DFT results

We ran BEEF-vdW on hexagonal TiB2 and found that its lattice constant a is 3.030 Å and its lattice constant c is 3.223 Å. Experimentally, TiB2 (P6/mmm) has a = 3.026 Å (hexagonal).
We ran r²SCAN+rVV10 on tetragonal CsPb2Br5 in I4/mcm and found that its lattice constant a is 8.452 Å and its lattice constant c is 14.983 Å. When CsPb2Br5 (I4/mcm) is measured, a = 8.476, c = 15.197 Å (powder XRD).
We ran DFT (PBEsol) on alpha-MnSO4 and found that its lattice constant a is 5.280 Å, its lattice constant b is 8.073 Å and its lattice constant c is 6.750 Å. When it is measured, a = 5.267, b = 8.046, c = 6.848 Å (diffraction, on the paper's own axes).
When titanium bromide (TiBr2) in No. 164 is calculated with r²SCAN+rVV10, the lattice constant a is 3.786 Å and the lattice constant c is 6.273 Å. As measured, TiBr2 (P-3m1) has a = 3.629, c = 6.492 Å (CdI2 type).
When Ni3B in Pnma is calculated with revPBE+D3, the lattice constant a is 5.112 Å, the lattice constant b is 6.535 Å and the lattice constant c is 4.328 Å. As measured, Ni3B (Pnma) has a = 5.222, b = 6.617, c = 4.392 Å (polycrystal, 293 K, Guinier powder X-ray diffraction, on the paper's own axes).
When BaMgF4 in Cmc21 is calculated with optB86b-vdW, the lattice constant a is 4.136 Å, the lattice constant b is 14.544 Å and the lattice constant c is 5.834 Å. Measurements on it find a = 4.121, b = 14.488, c = 5.815 Å (150 K, diffraction, on the paper's own axes).
We ran hybrid DFT (HSE06) on K2Au2SnS4 in P-1 and found that its lattice constant a is 7.498 Å, its lattice constant b is 8.392 Å, its lattice constant c is 9.461 Å, its cell angle α is 71.32 degrees, its cell angle β is 81.67 degrees and its cell angle γ is 67.88 degrees.
When alpha-BeSO4 is calculated with DFT (r2SCAN), the lattice constant a is 4.502 Å. Measurements on it find a = 4.49, c = 6.9 Å (diffraction).